Simulation summary

Within PBEsol, rhombohedral Fe₂CoNi (R3̄m, #166) is found to have a volume of 10.7 Å3/atom.
Within RPBE, tetragonal WGeSi (I4mm, #107) is found to have a volume of 14.8 Å3/atom.
Within PET-OMat-S (machine-learned potential), monoclinic ordered GeS₀.₅Te₀.₅ (Pm, #6) ((100)-plane biaxial strain: -0.8%) is found to have a volume of 26.5 Å3/atom.
Zn8S7Se (Pm) (+3% uniaxial strain along [010]) was studied in Stillinger-Weber (force field), where its volume equals 20.5 Å3/atom.
Within PBEsol, trigonal ordered Hg₀.₂₅Cd₀.₅Zn₀.₂₅O (P3m1, #156) is found to have a volume of 15.2 Å3/atom.
Within PBE, orthorhombic Ba₂Sr₂MoRuO₈ (Amm2, #38) ((001)-plane biaxial strain: -1%) is found to have a volume of 14.7 Å3/atom.
trigonal PbBr₂ (P3m1, #156) was studied in r2SCAN+rVV10, where its volume equals 35.1 Å3/atom. Experiment gives PbBr2 (Pnma) a volume of 30.32 Å³/atom (diffraction).
tetragonal CaMnB₄C₄ (P4/m, #83) was studied in MACE-MPA-0 (machine-learned potential), where its volume equals 10.3 Å3/atom.
hexagonal ordered Si₀.₅Ge₀.₅ (P6̄m2, #187) ((0001)-plane biaxial strain: -1.6%) was studied in MACE-MPA-0 (machine-learned potential), where its volume equals 21.3 Å3/atom.
Within MACE-MPA-0 (machine-learned potential), rhombohedral InCo₃BiS₂ (R3̄m, #166) ((0001)-plane biaxial strain: +1.5%) is found to have a volume of 17.0 Å3/atom.
orthorhombic MnCoPtPd (Pmmm, #47) was studied in PBE, where its volume equals 14.0 Å3/atom.
Within r²SCAN, hexagonal InGa₂N₃ (P6₃mc, #186) is found to have a volume of 12.8 Å3/atom.
Within r²SCAN, triclinic ordered Mg₀.₅Zn₀.₅S₀.₇₅Se₀.₂₅ (P1, #1) (Cm ordering, 58% unlike pairs) is found to have a volume of 21.9 Å3/atom.
Within PBE+U, rhombohedral CaCr₂B₂O₇ (R3̄c, #167) is found to have a volume of 14.9 Å3/atom.
Within PBEsol, fluorite-type PtSn2 (Fm-3m) is found to have a volume of 22.4 Å3/atom. Experiment gives PtSn2 (Fm-3m) a volume of 22.19 Å³/atom (diffraction).
Within PET-OMat-S (machine-learned potential), rhombohedral ordered CdSe₀.₂₅Te₀.₇₅ (R3m, #160) ((101̄0)-plane biaxial strain: +1%) is found to have a volume of 35.1 Å3/atom.
tetragonal PbSnO₃ (P4mm, #99) was studied in PBEsol, where its volume equals 13.7 Å3/atom. Experimentally, PbSnO3 (Fd-3m) has a volume of 15.39 Å³/atom (diffraction).
tetragonal BaCa₂PbS (P4/mmm, #123) was studied in WC, where its volume equals 33.8 Å3/atom.
monoclinic NaOH (P21/m) (+1.5% uniaxial strain along [010]) was studied in PET-OMAD-S (machine-learned potential), where its volume equals 10.3 Å3/atom. Experimentally, unstrained NaOH (P21/m) has a volume of 10.98 Å³/atom (diffraction).
TaRuIrCo (Pmmm) (at 7.5 GPa) was studied in PBE, where its volume equals 13.7 Å3/atom.
monoclinic ordered Zr₀.₂₅Ti₀.₇₅Si (Pm, #6) (-1% uniaxial strain parallel to [010]) was studied in PBE, where its volume equals 15.6 Å3/atom.
Within SevenNet-0+D3(BJ) (machine-learned potential), trigonal ordered In₀.₁₂₅Ga₀.₈₇₅Se₀.₈₇₅S₀.₁₂₅ (P3m1, #156) (+1% uniaxial strain parallel to [112̄0]) is found to have a volume of 25.1 Å3/atom.
Within PBEsol, trigonal Ge₂Pb₉C (P3m1, #156) is found to have a volume of 33.9 Å3/atom.
trigonal Mg₂ZnO₃ (P3m1, #156) (P3m1 ordering, 33% unlike pairs) was studied in r²SCAN, where its volume equals 11.8 Å3/atom.